trigonal LaGeTe3 (space group #162) by MACE-MPA-0+D3(BJ) (machine-learned potential) => min. optical phonon freq. at Γ (imag. as negative) 19.86 cm^-1
orthorhombic La4ZnAg5 (space group #38) by PET-MAD-S 1.6 (machine-learned potential) => min. optical phonon freq. at Γ (imag. as negative) 33.33 cm^-1
rhombohedral Ti2V3Fe (space group #166) by DFT-HSE06 => min. optical phonon freq. at Γ (imag. as negative) 157.0 cm^-1
Sn2PbCdSe4 (space group Cmmm) by N12 => min. optical phonon freq. at Γ (imag. as negative) -39.92 cm^-1
tetragonal TiW4 (space group #87) by DFT-PBEsol => min. optical phonon freq. at Γ (imag. as negative) 153.9 cm^-1
tetragonal CaPbHfNbO6 (space group #129) by MACE-MPA-0 (machine-learned potential) => min. optical phonon freq. at Γ (imag. as negative) -169.5 cm^-1
beta-GeS2 (space group P21/c) by r2SCAN+rVV10 => min. optical phonon freq. at Γ (imag. as negative) 23.08 cm^-1
rhombohedral Ca4NiS6 (space group #167) by PET-OMAD-S (machine-learned potential) => min. optical phonon freq. at Γ (imag. as negative) 47.01 cm^-1
tetragonal Pb2Hg2ZnSe5 (space group #119) by PET-MAD-S 1.6 (machine-learned potential) => min. optical phonon freq. at Γ (imag. as negative) -33.80 cm^-1
Cd2Zn3Te5 (space group I-4m2) by WC => min. optical phonon freq. at Γ (imag. as negative) 28.07 cm^-1
rhombohedral MgZnSe2 (space group #160) by SevenNet-0 (machine-learned potential) => min. optical phonon freq. at Γ (imag. as negative) 42.77 cm^-1
orthorhombic SrCa3Ir2Ag2N2 (space group #69) by DFT-HSE06 => min. optical phonon freq. at Γ (imag. as negative) 29.17 cm^-1
cubic BePb3S4 (space group #215) by DFT-PBEsol => min. optical phonon freq. at Γ (imag. as negative) 16.95 cm^-1
orthorhombic EuNi (space group #63) by PET-OMat-S (machine-learned potential) => min. optical phonon freq. at Γ (imag. as negative) 83.80 cm^-1
tetragonal Hf2MnPt9 (space group #139) by PET-OMat-S (machine-learned potential) (remark: not the ground state) => min. optical phonon freq. at Γ (imag. as negative) 21.21 cm^-1
tetragonal LaGeO2Br (space group #107) by SevenNet-l3i5+D3(BJ) (machine-learned potential) => min. optical phonon freq. at Γ (imag. as negative) -240.9 cm^-1
orthorhombic Ba2HfOS3 (space group #71) by vdW-DF-cx => min. optical phonon freq. at Γ (imag. as negative) -29.49 cm^-1
hexagonal ZrTi7S8 (space group #187) by PET-MAD-S 1.6 (machine-learned potential) => min. optical phonon freq. at Γ (imag. as negative) 149.4 cm^-1
tetragonal RbLiSe (space group #129), +1.2% uniaxial strain along [100] by rev-vdW-DF2 => min. optical phonon freq. at Γ (imag. as negative) 65.86 cm^-1
LiIO3 (space group P63) by DFT-PBEsol => min. optical phonon freq. at Γ (imag. as negative) 111.8 cm^-1, direction-averaged optical dielectric constant 4.080, directionally averaged long-wavelength refractive index 2.020, signed birefringence (n_ε − n_ω) -0.132; vs experiment: electronic permittivity = 3.61 (in the basal plane, measured optical dielectric tensor), refractive index = 1.86 (single crystal), size of the birefringence = 0.15 (α, single crystal, approximate, no - ne)
IrRu7 (space group Fm-3m) by MACE-MPA-0 (machine-learned potential) => min. optical phonon freq. at Γ (imag. as negative) 84.36 cm^-1
B5N3As2 (space group Cm) by MACE-MPA-0 (machine-learned potential) (remark: doubtful: it relaxed to a cell whose proportions differ from the given one's by over 8%) => min. optical phonon freq. at Γ (imag. as negative) 160.0 cm^-1
Sc2TaC2 (space group C2/c) by DFT-HSE06 => min. optical phonon freq. at Γ (imag. as negative) 146.6 cm^-1
tetragonal Cu5Zn2Al (space group #139) by DFT-HSE06 => min. optical phonon freq. at Γ (imag. as negative) 125.1 cm^-1